When MoW4Nb (C2/m) is calculated with r2SCAN meta-GGA, the lattice constant a is 9.549 Å, the lattice constant b is 4.507 Å, the lattice constant c is 5.505 Å, the density is 15.85 g/cm³, the mean distance to the nearest neighbour is 2.747 Å and the β of the conventional cell is 125.2 °. We ran r2SCAN meta-GGA on Pt9Co2Mn (P4/mmm) and found that its lattice constant a is 3.879 Å, its lattice constant c is 11.68 Å, its density is 18.22 g/cm³ and its mean distance to the nearest neighbour is 2.736 Å. When P4SO7 (P-1) is calculated with HSE06+D3, the lattice constant a is 6.859 Å, the lattice constant b is 7.155 Å, the lattice constant c is 8.106 Å, the density is 2.318 g/cm³ and the mean distance to the nearest neighbour is 1.596 Å. We ran HSE06 hybrid DFT on MoLu2O6 (I-42m) and found that its lattice constant a is 4.031 Å, its lattice constant c is 15.16 Å, its density is 7.306 g/cm³ and its mean distance to the nearest neighbour is 1.971 Å. We ran r2SCAN meta-GGA on GaZn2AgO4 (Fmm2) and found that its lattice constant a is 6.856 Å, its lattice constant b is 6.860 Å, its lattice constant c is 8.610 Å, its density is 6.107 g/cm³ and its mean distance to the nearest neighbour is 1.947 Å. When Zr6C3N2 (C2/m) is calculated with r2SCAN meta-GGA, the lattice constant a is 5.738 Å, the lattice constant b is 9.915 Å, the lattice constant c is 5.702 Å, the density is 6.646 g/cm³, the mean distance to the nearest neighbour is 2.248 Å and the β of the conventional cell is 109.6 °. When wurtzite GaAs (P6_3mc) (biaxially strained by -3% in the (11-20) plane) is calculated with HSE06 hybrid DFT, the lattice constant a is 3.932 Å, the lattice constant c is 6.395 Å, the density is 5.477 g/cm³, the mean distance to the nearest neighbour is 2.410 Å, the shortest distance from Ga to its first shell of neighbours is 2.410 Å and the longest distance from Ga to its first shell of neighbours is 2.438 Å. As measured, unstrained GaAs (F-43m) has a density of 5.34 g/cm³ (single crystal). As measured, unstrained GaAs (P63mc) has a = 3.989, c = 6.564 Å (powder). We ran HSE06+D3 on C9H7P3 (P-1) (biaxially strained by +2% in the (001) plane) and found that its lattice constant a is 4.327 Å, its lattice constant b is 9.587 Å, its lattice constant c is 13.58 Å, its density is 1.260 g/cm³, its mean distance to the nearest neighbour is 1.235 Å and its shortest distance from P to its first shell of neighbours is 1.543 Å. We ran rev-vdW-DF2 on MoTi3HfSe10 (P3m1) and found that its lattice constant a is 3.530 Å, its lattice constant c is 30.19 Å, its density is 6.157 g/cm³ and its mean distance to the nearest neighbour is 2.578 Å. When Ta2PtTe6 (C2/m) (at 2 GPa) is calculated with r2SCAN+D3(BJ), the lattice constant a is 16.96 Å, the lattice constant b is 3.590 Å, the lattice constant c is 7.925 Å, the density is 9.416 g/cm³, the mean distance to the nearest neighbour is 2.711 Å and the shortest distance from Te to its first shell of neighbours is 2.656 Å. When Au4V (I4/m) (parallel spins) is calculated with DFT (PBEsol), the lattice constant a is 6.399 Å, the lattice constant c is 3.975 Å, the density is 17.11 g/cm³ and the mean distance to the nearest neighbour is 2.795 Å. Measurements on Au4V (Ni4Mo type, I4/m) find a = 6.4, c = 3.98 Å. When Yb3InC (Pm-3m) (-1% uniaxial strain along [111]) is calculated with r2SCAN meta-GGA, the lattice constant a is 4.970 Å, the density is 8.739 g/cm³, the mean distance to the nearest neighbour is 2.688 Å, the shortest distance from Yb to its first shell of neighbours is 2.485 Å, the longest distance from Yb to its first shell of neighbours is 2.485 Å and the mean transverse strain is 0.288 %. We ran r2SCAN meta-GGA on Al4Ni2IrRu (Pmm2) (biaxially strained by +0.75% in the (001) plane) and found that its lattice constant a is 3.005 Å, its lattice constant b is 4.143 Å, its lattice constant c is 8.176 Å, its density is 8.460 g/cm³, its mean distance to the nearest neighbour is 2.503 Å and its shortest distance from Ir to its first shell of neighbours is 2.535 Å. We ran DFT (PBEsol) on Ni2PdHfSi4 (Pm) (+2.4% strain applied along the [001] axis) and found that its lattice constant a is 5.208 Å, its lattice constant b is 3.665 Å, its lattice constant c is 5.840 Å, its density is 7.875 g/cm³, its mean distance to the nearest neighbour is 2.354 Å and its shortest distance from Pd to its first shell of neighbours is 2.459 Å. We ran HSE06+D3 on PF3 (Ama2) (remark: doubtful: two programs disagree under rev-vdW-DF2) and found that its lattice constant a is 8.025 Å, its lattice constant b is 8.136 Å and its lattice constant c is 4.471 Å. We ran r2SCAN+D3(BJ) on S (P-1) (at 0.5 GPa) and found that its lattice constant a is 5.333 Å, its lattice constant b is 9.607 Å, its lattice constant c is 14.27 Å, its density is 2.124 g/cm³, its mean distance to the nearest neighbour is 2.045 Å and its shortest distance from S to its first shell of neighbours is 2.041 Å. Measurements on S (Fddd) at ambient pressure find a density of 2.1 g/cm³ (293 K).